Simulation summary

BiAuO2 (space group P21/m); r²SCAN; ΔEf: -0.82 eV atom⁻¹
orthorhombic Ba2TiS4 (space group Pnma); HSE06; calculated electronic band gap: 2.95 eV
K2Zr(BO3)2 (space group R-3m); r²SCAN; volume per atom: 12.8 Å^3/atom [experiment: volume 12.83 Å³/atom (diffraction)]
La5PTe4 (space group I4/mmm), face: (0 0 1); r²SCAN; {001} Wulff area fraction: 41.3 %
triclinic Na12Co4SiO4(CO3)4(PO4)3 (space group P1); r2SCAN+U (remark: the magnetic order is undecided); maximum local magnetic moment: 2.89 μ_B; spontaneous magnetization: 0.02 T; energy gain of the FM state over the most stable alternative spin configuration: -4 meV per magnetic atom
rhombohedral SrSn3 (space group R-3m); PBEsol; volume per atom: 27.9 Å^3/atom
orthorhombic CaIrIn (space group Pnma); r²SCAN; ρ: 8.82 g/cc; E_hull (compound itself excluded from the hull): 42 meV/atom; E_coh: 4.39 eV atom⁻¹; density of states at the Fermi energy: 0.45 per eV per atom
α-NbO(PO4), (001) face; r²SCAN; surface energy σ: 0.40 J/m^2
SbAs (space group R3m); r2SCAN+D4; ΔEf: -0.01 eV atom⁻¹
tetragonal CaZnAl3 (112) (space group I4mm); the study of adsorption in HSE06 (starting from r2SCAN's structures); ΔE_ads(COOH) at the HSE06 level: -1.52 eV; ΔEad(COOH) − ΔEad(HCOO) from hybrid DFT (HSE06): 1.255 eV; ΔE_ads(HCOO) at the HSE06 level: -2.78 eV
perovskite NaSbO3 (space group Pnma); r2SCAN+rVV10; total magnetic moment per atom: 0.00 μB per atom
triclinic Li8Nb2O9 (010) (space group P-1); r²SCAN; surface energy σ: 0.99 J/m^2
tetragonal LaMnSi (space group P4/nmm); r²SCAN; volume per atom: 22.2 Å^3/atom
monoclinic La3BiO6 (space group P21/m); HSE06; calculated smallest direct gap: 4.09 eV; calculated band gap including spin-orbit coupling: 4.04 eV; ρ: 6.50 g/cc; E_hull (compound itself excluded from the hull): 6 meV/atom
LaRhGe3 (space group I4mm), (100) surface; r²SCAN; surface energy σ: 1.03 J/m^2
ZrReSi (space group P-62m); r²SCAN; volume per atom: 16.0 Å^3/atom